Calculated properties

GaSBr in P3m1
functional: HSE06+D3
net moment: 0.00 μB per atom

Bi5Se8 in F-43m, cubic
functional: r²SCAN+rVV10
volume: 33.0 Å³ per atom

AuNa2P in Cmcm, orthorhombic, temperature: 300
functional: r²SCAN
lattice thermal conductivity along c at 300 K by the Boltzmann equation in r2SCAN: 1.44 W/(m K)

La5Mo4O16 in P1
functional: r²SCAN+U
density: 6.64 g/cm³
energy above competing phases: 19 meV/atom

MgNiO2 in R-3m, temperature: 300
functional: Boltzmann equation in the hybrid HSE06
remark: without scattering by spins
mean lattice thermal conductivity at 300 K by the Boltzmann equation in HSE06: 23.98 W/(m K)
lattice thermal conductivity in HSE06 at 300 K in the worst direction: 20.8 W/(m K)
ratio of the best direction's lattice thermal conductivity to the worst's at 300 K by the Boltzmann equation in HSE06: 1.23

Pd3Si2 in Cmcm, orthorhombic
functional: r²SCAN
energy of formation: -0.55 eV per atom

In3Li2Ge3 in P-3m1, trigonal
functional: GGA-PBEsol
energy of formation: -0.15 eV per atom

MgCN2 in I-42d
functional: HSE
net moment: 0.00 μB per atom

Si3C2N6 in R-3c, rhombohedral
functional: HSE
theoretical band gap: 2.98 eV

Y2Sr6LiO9 in P-31m, trigonal
functional: r²SCAN
net moment: 0.00 μB per atom

CoFeMnSi in P42/mmc, tetragonal
functional: r²SCAN
bulk modulus: 236 GPa

Ga2In2GeO5N2 in P63mc, hexagonal
functional: r²SCAN
energy of formation: -1.40 eV per atom

Na5Ca4As4O16F in I-4, tetragonal
functional: PBEsol, at 300 K with vibrations
volume at 300 K with vibrations by PBEsol: 13.39 Å³ per atom

Al3AgNa2Se6 in C2/c, monoclinic
functional: r²SCAN
net moment: 0.00 μB per atom

Al5Li in Cmcm, orthorhombic
functional: optB86b-vdW
volume: 16.5 Å³ per atom

BaSe3 in P-421m, tetragonal
functional: r²SCAN+rVV10
lattice thermal conductivity along a at 300 K by the Boltzmann equation in r2SCAN: 1.35 W/(m K)
lattice thermal conductivity along b at 300 K by the Boltzmann equation in r2SCAN: 1.35 W/(m K)
lattice thermal conductivity along c at 300 K by the Boltzmann equation in r2SCAN: 1.28 W/(m K)
free path beyond which half of the heat is carried at 300 K by the Boltzmann equation in r2SCAN: 15.5 nm
mean lattice thermal conductivity with one isotope of each element at 300 K by the Boltzmann equation in r2SCAN: 1.34 W/(m K)
share of the heat-carrying phonons' scattering that is by four-phonon collisions at 300 K by the Boltzmann equation in r2SCAN: 6.6 %
measured: thermal conductivity = 1.07 W/(m K) (polycrystal, 295 K, total thermal conductivity of a semiconductor)

ThBaO3 in Pnma, orthorhombic
functional: r²SCAN
energy of formation: -3.63 eV per atom

Th2N2S in P-3m1, trigonal
functional: MPB, on r²SCAN with the gap of HSE06
least pitch of two waveguides at 1550 nm: 1512 nm

Sn2Cu2Th in P4/nmm, tetragonal
functional: r²SCAN+rVV10
density: 9.66 g/cm³
energy above competing phases: 6 meV/atom
cohesive energy: 4.70 eV/atom
states at Fermi level: 0.21 per eV per atom

MnNi2Cl6 in P-3m1, trigonal
functional: r²SCAN+U+rVV10
volume: 20.9 Å³ per atom

Ga2NiLi4 in R-3m, rhombohedral
functional: r²SCAN
energy of formation: -0.27 eV per atom

Lu2CrThO8 in P-42m
functional: r²SCAN
shear modulus: 47 GPa
Young's modulus: 129 GPa

NbCo2Ac3O9 in P21/c, monoclinic, temperature: 300
functional: Boltzmann equation in r²SCAN+U
mean width of the phonons, as a share of their frequency, in r2SCAN+U at 300 K: 3.3 %
share of the lattice thermal conductivity that is tunnelling between modes at 300 K by the Boltzmann equation in r2SCAN+U: 27.49 %

rucklidgeite (Bi2PbTe4)
functional: r²SCAN+rVV10
energy of formation: -0.33 eV per atom
measured: formation enthalpy = -168.5 kJ/mol (298 K)